{"compound": "CuBS2", "space_group": "I-42d, #122", "method": "HSE", "calculated energy gap [eV]": 2.79, "expt.": "band gap 3.61 eV (powder, UV-Vis diffuse reflectance)"}
{"compound": "B2 RuAl", "method": "GGA-PBEsol", "bulk elastic modulus [GPa]": 220, "expt.": "bulk modulus 208 GPa (polycrystal, experimental column of Table 8)"}
{"compound": "zinc-blende AlAs", "system": "at 1.5 GPa", "method": "GGA-PBEsol", "cell volume per atom [Å^3/atom]": 22.5, "expt.": "AlAs (F-43m) at ambient pressure: volume 22.67 Å³/atom (diffraction)"}
{"compound": "Sn2GeSi", "space_group": "I-42d", "method": "r²SCAN", "lattice parameter along the a axis [Å]": 6.072, "lattice parameter c [Å]": 12.14, "calculated density [g/cm^3]": 5.017, "average nearest-neighbour interatomic distance [Å]": 2.619, "mean separation ⟨d⟩ between germanium and its 4 closest neighbors [Å]": 2.650}